First-principles data

DFT (LDA) gives rhombohedral perovskite LaAlO3 (P = 3 GPa) a calculated electronic band gap of 3.78 eV. In the lab, LaAlO3 (R-3c) at ambient pressure shows a band gap of 5.6 eV (single crystal, optical measurement).
DFT-PBEsol predicts that PbAlGeH [P3m1] (on the lattice of BaAlGeH) has a calculated electronic band gap of 0.00 eV.
HSE06@PBE gives K2PtBr4 [P4/mmm, tetragonal] ((001) in-plane biaxial strain of -1%) a calculated electronic band gap of 2.73 eV.
GW (G0W0@PBE) gives GaBP2 [P-4m2, tetragonal] (P = 3 GPa) a calculated electronic band gap of 1.03 eV.
DFT-PBEsol gives Mg2TiO4 [Fd-3m, cubic] (fixed Mg2SiO4 cell) a calculated electronic band gap of 4.71 eV.
DFT-PBEsol gives CuAl2-type Ta2Ni [I4/mcm] (on the lattice of Ta2Si) a calculated electronic band gap of 0.00 eV. In experiments on unstrained Ta2Ni (C16, I4/mcm), the band gap is 0 eV (a metal, no gap).
HSE06@PBE predicts that zinc blende CdS [F-43m, cubic] has a calculated electronic band gap of 2.03 eV. Experiment gives it a band gap of 2.42 eV (sphalerite, 298 K).
AM05 predicts that YSeH [P-6m2] (+1.6% uniaxial strain along [11-20]) has a calculated electronic band gap of 1.35 eV.
HSE06@PBE gives Sr4SO3 [Pm-3m, cubic] a calculated electronic band gap of 4.29 eV.
DFT-PBE predicts that ordered Sc0.5Ga0.5N [P3m1, trigonal] (fixed ScInN2 cell) has a calculated electronic band gap of 1.49 eV.
LDA (VWN) gives tetragonal rutile SnO2 a calculated electronic band gap of 0.81 eV. In experiments on it, the band gap is 3.6 eV (300 K, optical).
PBE+D3 predicts that calcite (CaCO3) has a calculated electronic band gap of 5.13 eV.
GW (G0W0@PBE) gives antifluorite Li2S [Fm-3m, cubic] (+3% biaxial strain in (110), no Poisson relaxation) a calculated electronic band gap of 4.94 eV.
hybrid DFT (HSE06) predicts that InB3P4 [P-43m] has a calculated electronic band gap of 0.52 eV.
GW (G0W0@PBEsol) gives löllingite-type RuAs2 a calculated electronic band gap of 0.78 eV. In the lab, it shows a band gap of 0.69 eV (powder, temperature-dependent resistivity).
DFT-PBEsol gives AlBP2 [P-4m2, tetragonal] (uniaxially strained by -2% along [100]) a calculated electronic band gap of 0.22 eV.
DFT (r2SCAN) gives B2NP [P-4m2, tetragonal] (uniaxial [001] strain of +4.5%, laterally clamped) a calculated electronic band gap of 0.85 eV.
WC gives ordered Ge0.25Si0.75 [R3m, rhombohedral] a calculated electronic band gap of 0.43 eV.
GW (G0W0@PBE) predicts that NaCl-type LiI ((001) in-plane biaxial strain of -1.5%) has a calculated electronic band gap of 5.84 eV. Experimentally, unstrained LiI (rock salt, Fm-3m) has a band gap of 6.1 eV (mostly low-temperature values).
LAK gives antifluorite Li2Se a calculated electronic band gap of 3.81 eV.
DFT-PBEsol gives ordered In0.25Ga0.25Al0.5N [I-4, tetragonal] a calculated electronic band gap of 2.05 eV.
AM05 predicts that NaNCO [R3m, rhombohedral] has a calculated electronic band gap of 4.56 eV.
B3LYP gives wurtzite BAs [P63mc] a calculated electronic band gap of 2.48 eV. Measurements on BAs (zincblende, F-43m) find a band gap of 1.82 eV.
DFT-PBEsol predicts that ZrVC2 [P4/mmm, tetragonal] (fixed TiVC2 cell) has a calculated electronic band gap of 0.00 eV.
HSE06@PBE gives GaAlN2 [R-3m] a calculated electronic band gap of 3.61 eV.
HSE06@PBE predicts that rock salt NaF [Fm-3m, cubic] (P = 6 GPa) has a calculated electronic band gap of 9.12 eV. Experiment gives NaF (NaCl structure, Fm-3m) at ambient pressure a band gap of 11.6 eV.
PBE+SOC gives L12 HfRh3 a calculated electronic band gap of 0.00 eV. In experiments on it, the band gap is 0 eV (Cu3Au type, a metal, no gap).
GLLB-SC predicts that BN [F-43m, cubic] has a calculated electronic band gap of 6.62 eV. In the lab, it shows a band gap of 6.4 eV (zincblende, 300 K, indirect).
DFT-PBE predicts that beta-cristobalite SiO2 [I-42d] (+2.25% biaxial strain in the (001) plane) has a calculated electronic band gap of 5.81 eV. When unstrained SiO2 (phase not stated) is measured, the band gap is 8.95 eV.
DFT-PBE gives AlH3 [R-3c] a calculated electronic band gap of 2.06 eV. Experimentally, it has an optical gap of 3.72 eV (powder, UV-vis diffuse reflectance absorption edge).
DFT (r2SCAN) gives Mo2CAl [P-6m2, hexagonal] (fixed Mo2CSi cell) a calculated electronic band gap of 0.00 eV.
DFT-PBEsol gives ordered Mg0.75Zn0.25O [Cm, monoclinic] a calculated electronic band gap of 2.50 eV.